Computed values

When K2AgCuO4 (Amm2) is calculated with r2SCAN, the volume is 18.1 Å³/atom.
We ran HSE06 on BaBeSi2O6 (P21) and found that its theoretical least direct gap is 7.22 eV.
When CaSnF6 (Fm-3m) is calculated with r2SCAN, the formation energy is -3.32 eV/atom.
When NaZnBi (P4/nmm) is calculated with r2SCAN+rVV10, the volume is 25.3 Å³/atom.
When Cs2SnIrO6 (P-3m1) is calculated with r2SCAN (remark: the magnetic order is undecided), the net magnetic moment is 0.22 μB/atom.
When LiTl2AgTe2 (P-4m2) is calculated with r2SCAN+rVV10, the net magnetic moment is 0.00 μB/atom.
We ran r2SCAN+rVV10 on trirutile NiSb2O6 and found that its theoretical least direct gap is 1.21 eV. As measured, NiSb2O6 (tetragonal trirutile, P42/mnm) has a band gap of 3.2 eV (powder, nanostructure, UV-vis absorption).
We ran r2SCAN+rVV10 on Eu(OH)3 (P63/m) and found that its formation energy is -1.89 eV/atom. When it is measured, the formation enthalpy is -1332 kJ/mol, or -1.972 eV/atom (298 K).